At the rVV10 level, 2H-gallium(III) phosphide (+2.4% uniaxial strain along [11-20], other dimensions held) shows a strain energy of 5.245 meV atom⁻¹ and a tension-positive uniaxial stress of 3.293 GPa.
At the revPBE level, a two-dimensional structure of Al3TeSeS shows a theoretical smallest valence-to-conduction band gap at the same k-point of 1.868 eV.
At the PET-OMAD-S (machine-learned potential) level, vacancy-ordered double perovskite cesium zirconium iodide (+1.6% biaxial strain in the (001) plane) shows a cell volume per atom of 43 Å³ per atom.
At the PET-OMat-S (machine-learned potential) level, Ni3Cd3Se4 (space group Pm) (remark: without LO-TO splitting) shows a highest Γ-point phonon frequency of 266 1/cm.
At the PW91 level, Ag9InGeBi (space group P3m1) shows a theoretical energy band gap of 0.0 eV.
At the GFN1-xTB (tight binding) level, face-centered cubic rhodium metal shows a longitudinal sound speed in the polycrystalline material of 5.068 km s⁻¹, an aggregate shear-wave velocity VS of 2.683 km s⁻¹ and a ΘD (elastic) of 368.4 K. In the lab, it shows a longitudinal speed of sound of 6 km/s (polycrystal), a transverse speed of sound of 3470 m/s and a Debye temperature of 500 K (fcc, calorimetric, low-temperature limit).
At the PBE+U level, Sr2MnGe2O8 (space group P4bm) shows a cell volume per atom of 15 Å³ per atom.
According to SevenNet-0 (machine-learned potential), CsKF2 (space group R-3m) has a heat of formation of -2.6 eV atom⁻¹.
According to r2SCAN meta-GGA, Na3Ba2VO6 (space group Fddd) has a highest spin magnetic moment among all atomic sites of 0.000 Bohr magnetons.
At the PBE+D3(BJ) level, In2SbAs (space group P1) (remark: doubtful: it includes the strain energy of another functional's geometry) shows an E − E(Cm ordering) of 1.306 meV atom⁻¹.
According to DFT-LDA, VHfTa2C2 (space group Amm2) (at 6 GPa) has a cell volume per atom of 13 Å³ per atom.
At the HSE06 hybrid DFT level, Pb2ZnSeTe2 (space group P3m1) (at 6 GPa) shows a theoretical energy band gap of 0.0 eV.